Calculated properties

Within r2SCAN+D3(BJ), In₄S₃Se₃ (No. 10) is found to have an a-axis lattice constant of 6.707 Å, a unit cell dimension b of 3.877 Å, a length of lattice vector c of 9.344 Å, a crystallographic density Dx of 5.416 g/cc, an average nearest-neighbor distance ⟨dNN⟩ of 2.614 Å and an interaxial angle β in the conventional cell of 90.93 degrees.

SnNi₂Sc₂ (No. 127) was studied in PBE, where its a-axis lattice constant equals 7.125 Å and its length of lattice vector c equals 3.366 Å. In experiments on it, a = 7.093, c = 3.38 Å (diffraction).

Within PBE+U, Al₇SmEu₂Mg₄ (No. 71) is found to have an a-axis lattice constant of 4.624 Å, a unit cell dimension b of 10.47 Å and a length of lattice vector c of 13.22 Å.

Within PBE, CoMnSc (No. 38) (-2% biaxial strain in the (100) plane) is found to have an a-axis lattice constant of 8.363 Å, a unit cell dimension b of 4.777 Å, a length of lattice vector c of 8.096 Å, a crystallographic density Dx of 6.523 g/cc, an average nearest-neighbor distance ⟨dNN⟩ of 2.487 Å and a shortest Mn–X distance (X in the first shell) of 2.314 Å.

Within PBEsol, InCuF₄ (No. 166) is found to have an a-axis lattice constant of 3.791 Å, a length of lattice vector c of 17.58 Å, a crystallographic density Dx of 5.792 g/cc and an average nearest-neighbor distance ⟨dNN⟩ of 2.192 Å.

Mo₃NbSe₈ (No. 187) was studied in PBE+D3(BJ), where its a-axis lattice constant equals 3.313 Å, its length of lattice vector c equals 25.32 Å, its crystallographic density Dx equals 6.984 g/cc and its average nearest-neighbor distance ⟨dNN⟩ equals 2.543 Å.

Within PBEsol, copper metavanadate (No. 2) is found to have an a-axis lattice constant of 3.589 Å, a unit cell dimension b of 4.933 Å, a length of lattice vector c of 6.700 Å, a crystallographic density Dx of 3.869 g/cc, an average nearest-neighbor distance ⟨dNN⟩ of 1.734 Å and a shortest V–X distance (X in the first shell) of 1.661 Å. When it is measured, a = 3.543 Å (diffraction, on the paper's own axes).

PbBeSTe (No. 160) (+1.2% uniaxial strain along [11-20]) was studied in rev-vdW-DF2, where its a-axis lattice constant equals 3.395 Å, its length of lattice vector c equals 27.49 Å, its crystallographic density Dx equals 6.747 g/cc, its average nearest-neighbor distance ⟨dNN⟩ equals 2.368 Å, its shortest Pb–X distance (X in the first shell) equals 2.820 Å and its maximum first-shell bond length around lead equals 2.820 Å.

AlTlNi₆N₂ (No. 123) (+1.5% biaxial strain in the (001) plane) was studied in PBEsol, where its a-axis lattice constant equals 3.839 Å, its length of lattice vector c equals 7.496 Å, its crystallographic density Dx equals 9.192 g/cc, its average nearest-neighbor distance ⟨dNN⟩ equals 2.048 Å, its shortest Al–X distance (X in the first shell) equals 2.572 Å and its maximum first-shell bond length around aluminum equals 2.715 Å.

Within PBEsol, Nb₃CN₂ (No. 12) is found to have an a-axis lattice constant of 10.33 Å, a unit cell dimension b of 3.112 Å, a length of lattice vector c of 8.811 Å, a crystallographic density Dx of 8.265 g/cc, an average nearest-neighbor distance ⟨dNN⟩ of 2.184 Å and an interaxial angle β in the conventional cell of 115.3 degrees.

Within PBE, FeRuBi₂O₆ (No. 146) is found to have an a-axis lattice constant of 5.664 Å, a length of lattice vector c of 13.84 Å, a crystallographic density Dx of 8.691 g/cc, an average nearest-neighbor distance ⟨dNN⟩ of 2.087 Å, a shortest Fe–X distance (X in the first shell) of 1.981 Å and a maximum first-shell bond length around iron of 2.180 Å.

Within PBE+D3(BJ), ReMo₃S₄Se₄ (No. 187) (+2% biaxial strain in the (0001) plane) is found to have an a-axis lattice constant of 3.293 Å, a length of lattice vector c of 24.37 Å, a crystallographic density Dx of 6.662 g/cc, an average nearest-neighbor distance ⟨dNN⟩ of 2.461 Å, a shortest S–X distance (X in the first shell) of 2.391 Å and a maximum first-shell bond length around sulfur of 2.426 Å.

Al2Ga6Te3Se3S2 (Pm) (at 1.5 GPa) was studied in r2SCAN+D3(BJ), where its a-axis lattice constant equals 6.568 Å, its unit cell dimension b equals 3.807 Å, its length of lattice vector c equals 15.89 Å, its crystallographic density Dx equals 4.831 g/cc, its average nearest-neighbor distance ⟨dNN⟩ equals 2.438 Å and its shortest Se–X distance (X in the first shell) equals 2.447 Å.

MnCuCdO₄ (No. 63) was studied in PBE+U, where its a-axis lattice constant equals 6.011 Å, its unit cell dimension b equals 9.025 Å and its length of lattice vector c equals 6.659 Å.

Within rev-vdW-DF2, PbBr2 (Pnma) is found to have an a-axis lattice constant of 7.541 Å, a unit cell dimension b of 4.464 Å, a length of lattice vector c of 12.97 Å, a crystallographic density Dx of 5.583 g/cc, an average nearest-neighbor distance ⟨dNN⟩ of 3.050 Å and a shortest Pb–X distance (X in the first shell) of 3.050 Å. Experiment gives PbBr2 (orthorhombic, Pnma) a density of 6.69 g/cm³ (298 K).

InScN₂ (No. 12) (-1% biaxial strain in the (001) plane) was studied in PBEsol, where its a-axis lattice constant equals 13.96 Å, its unit cell dimension b equals 3.215 Å, its length of lattice vector c equals 6.445 Å, its crystallographic density Dx equals 6.648 g/cc, its average nearest-neighbor distance ⟨dNN⟩ equals 2.235 Å and its shortest In–X distance (X in the first shell) equals 2.259 Å.